Calculated properties

| formula | space group | system | functional | remark | result | experiment |
|---|---|---|---|---|---|---|
| antiperovskite Sc3BPb | - | +1.5% shear strain between [110] and [001] | rSCAN | - | density of states within about 0.2 eV of the Fermi level 0.223 states/eV per atom; energy relative to the unstrained cell 0.904 meV/atom; shear stress 0.978 GPa | - |
| orthorhombic CuGe3Te4 | Cmmm, #65 | - | PBE | - | density of states within about 0.2 eV of the Fermi level 0.425 states/eV per atom | - |
| tetragonal CoO (cobalt(II) oxide) | P42/mmc, #131 | - | LDA | - | density of states within about 0.2 eV of the Fermi level 1.098 states/eV per atom; mean Fermi velocity 1.671 10⁵ m/s; spin polarisation near the Fermi level -56.39 %; largest spin moment on one atom 0.436 μB | CoO (rock salt, Fm-3m): ordered moment 3.8 μB (for Co) |
| tetragonal MgLi6Zn | P4/mmm, #123 | - | LDA | - | density of states within about 0.2 eV of the Fermi level 0.443 states/eV per atom | - |
| orthorhombic TaTiRu2Rh2Co2 | Pmmm, #47 | +2.4% biaxial strain in the (001) plane | PBEsol | - | density of states within about 0.2 eV of the Fermi level 1.042 states/eV per atom; energy relative to the unstrained cell 17.27 meV/atom; mean in-plane stress, positive in tension 8.925 GPa | - |
| orthorhombic SrPdGa3 | Cmcm, #63 | +1% uniaxial strain along [100] | WC | - | density of states within about 0.2 eV of the Fermi level 0.307 states/eV per atom | - |
| cubic Pb (lead) | Fm-3m, #225 | - | PBE | - | density of states within about 0.2 eV of the Fermi level 0.500 states/eV per atom; mean Fermi velocity 14.38 10⁵ m/s | - |
| CsCl-type TaRu | - | - | r2SCAN | - | density of states within about 0.2 eV of the Fermi level 1.469 states/eV per atom | - |
| L10 iron platinum | P4/mmm, #123 | -1% biaxial strain in the (001) plane | PW91 | - | density of states within about 0.2 eV of the Fermi level 0.608 states/eV per atom; mean Fermi velocity 5.309 10⁵ m/s; spin polarisation near the Fermi level -24.85 %; largest spin moment on one atom 2.811 μB | FePt (P4/mmm): ordered moment 2.8 μB (for Fe, by neutron diffraction, on a bulk sample) |
| orthorhombic ScFePd | Imma, #74 | - | revPBE | - | density of states within about 0.2 eV of the Fermi level 0.887 states/eV per atom; spin polarisation near the Fermi level -42.12 %; largest spin moment on one atom 2.493 μB | - |
| hexagonal Y2MnCoO6 | P-6m2, #187 | +1% biaxial strain in the (11-20) plane | PBEsol | not the ground state | density of states within about 0.2 eV of the Fermi level 0.430 states/eV per atom; spin polarisation near the Fermi level -69.88 %; largest spin moment on one atom 3.023 μB; energy relative to the unstrained cell 1.942 meV/atom; mean in-plane stress, positive in tension 2.581 GPa | - |
| tetragonal AuAg2AsS4 | P-42m, #111 | - | WC | doubtful | density of states within about 0.2 eV of the Fermi level 0.380 states/eV per atom | - |
| cubic GaAlO3 | Pm-3m, #221 | on the lattice of InAlO3 | LDA | - | density of states within about 0.2 eV of the Fermi level 0.438 states/eV per atom; shear modulus (Hill average) 65.64 GPa; Young's modulus (Hill average) 173.2 GPa; elastic constant C11 250.3 GPa; elastic constant C12 114.5 GPa; elastic constant C44 64.16 GPa | - |
| rhombohedral AgNiAsBr | R3m, #160 | at 6 GPa | r2SCAN | - | density of states within about 0.2 eV of the Fermi level 0.606 states/eV per atom; mean Fermi velocity 3.466 10⁵ m/s | - |
| cubic Fe (iron) | Fm-3m, #225 | - | PBEsol | doubtful | density of states within about 0.2 eV of the Fermi level 1.597 states/eV per atom; mean Fermi velocity 3.785 10⁵ m/s; shear modulus (Hill average) 196.8 GPa; Young's modulus (Hill average) 488.8 GPa; elastic constant C11 472.1 GPa; elastic constant C12 237.9 GPa | Fe (Im-3m): shear modulus 81.6 GPa (293 K, soft), Young's modulus 197 GPa (refined iron) |
| face-centered cubic palladium | - | - | PBE | - | density of states within about 0.2 eV of the Fermi level 2.227 states/eV per atom; mean Fermi velocity 2.756 10⁵ m/s; shear modulus (Hill average) 46.06 GPa; Young's modulus (Hill average) 126.6 GPa; elastic constant C11 200.9 GPa; elastic constant C12 151.1 GPa | shear modulus 44.1 GPa (polycrystal, 293 K), Young's modulus 115 GPa, C11 234.1 GPa (0 K, adiabatic), C12 176 GPa (single crystal, 300 K) |
| TaNbP2 | Pmm2 | - | r2SCAN | - | density of states within about 0.2 eV of the Fermi level 0.095 states/eV per atom | - |
| Ta6C2N | P312 | +0.75% biaxial strain in the (0001) plane | PBE | - | density of states within about 0.2 eV of the Fermi level 0.325 states/eV per atom; energy relative to the unstrained cell 2.372 meV/atom; mean in-plane stress, positive in tension 3.546 GPa | - |
| orthorhombic Pb2RuTaO6 | Pmm2, #25 | - | PBEsol | - | density of states within about 0.2 eV of the Fermi level 0.297 states/eV per atom; spin polarisation near the Fermi level -42.57 %; largest spin moment on one atom 0.714 μB | - |
| trigonal PtBi2 (platinum dibismuthide) | P-3m1, #164 | started as C2/m | LDA | - | density of states within about 0.2 eV of the Fermi level 0.594 states/eV per atom; energy relative to the Pa-3 structure 49.68 meV/atom | - |
| rhombohedral Pd2Pt3 | R-3m, #166 | on the lattice of Pd2Ni3 | PBEsol | - | density of states within about 0.2 eV of the Fermi level 1.397 states/eV per atom | - |
| CaCu5-type SrCu5 | - | +1.5% biaxial strain in the (0001) plane | PBEsol | - | density of states within about 0.2 eV of the Fermi level 0.457 states/eV per atom | - |
| VS2 (vanadium disulfide) | - | isolated sheet | PBEsol | - | density of states within about 0.2 eV of the Fermi level 0.568 states/eV per atom; spin polarisation near the Fermi level -11.47 %; mean in-plane Young's modulus of the sheet 95.42 N/m; largest spin moment on one atom 0.671 μB | - |
| CrWN2 | P-3m1 | +1% uniaxial strain along [0001] | revTPSS | doubtful | density of states within about 0.2 eV of the Fermi level 0.645 states/eV per atom; mean Fermi velocity 4.600 10⁵ m/s | - |